formula & space group & system & experiment & functional & remark & result \\
\hline
TaRuCo & P6_3/mmc & - & - & PBEsol & - & mean density of states in a window of roughly ±0.4 eV centred on E_F 0.676 states/eV per atom \\
pucherite (BiVO4) & - & - & volume = 13.46 Å³/atom (diffraction) & PBEsol & - & mean atomic volume 13.1 A^3/atom \\
Ag3Al & C2/c & (001) surface, 4.7 Å film & - & EAM (force field) & - & surface formation energy 0.95 J m⁻² \\
In2Ga2S3Se3 & R3 & neutral copper at an interstitial site (Cu(i)), 40-atom supercell, elemental reference states & - & r2SCAN & doubtful & energy of formation 0.47 eV \\
Ta5W6Mo & Immm & - & - & r2SCAN & - & a-axis length 4.551 Å; lattice parameter b 6.428 Å; unit-cell edge length c 13.62 Å \\
Ca3Ga2Ge4 & C2/m & - & - & rev-vdW-DF2 & - & mean density of states in a window of roughly ±0.4 eV centred on E_F 0.222 states/eV per atom \\
CrPO5 & Cc & vanadium at the chromium position, 1 out of 4 & - & HSE06 & - & substitutional energy -2.94 eV \\
Fe3B & Pnma & (010) surface, 16.3 Å film & - & HSE06 & - & calculated VBM–CBM gap 0.00 eV \\
LaFeIn5 & P4/mmm & neutral La interstitial, 28-atom cell & - & r2SCAN & not the ground state & mean density of states in a window of roughly ±0.4 eV centred on E_F 0.541 states/eV per atom; spin polarization near the Fermi level -23.55 %; M_tot per cell 8.681 μ_B; largest atomic spin magnetic moment 2.436 μ_B \\
Sc4PtIn3 & P4/mmm & (110) surface, 11.4-Å-thick slab & - & r2SCAN & - & mean density of states in a window of roughly ±0.2 eV centred on E_F 0.641 states/eV per atom \\
PbMn2O6 & P-31m & (11-20) surface, 4.9-Å-thick slab & - & HSE06 & not the ground state & calculated VBM–CBM gap 1.98 eV \\
InAl3GaP3As2 & Cm & - & - & PBEsol & - & ΔE_f -0.41 eV per atom \\
PbO & Pnma & two-dimensional (2D) nanosheet, 4L & - & BEEF-vdW & - & hole effective mass (harmonic mean over directions) 2.432 mₑ \\
Cu2SnS3 & Imm2 & - & - & HSE06 & - & calculated VBM–CBM gap 0.62 eV \\
SnGeSi2O8 & P2 & neutral Si vacancy (site 2 of 2), 24-atom cell & - & RS-DDH & - & calculated electronic gap between occupied and empty levels 2.966 eV; M_tot per cell 4 μ_B; largest atomic spin magnetic moment 0.742 μ_B \\
MnFeCoNi & P3m1 & (11-20) surface, 7.3-Å-thick slab & - & PBEsol & doubtful: the cells may differ in a second way, such as a distortion that only some of them made, so their differences needn't come from the stated change & net magnetic moment μ 0.97 μ_B/atom \\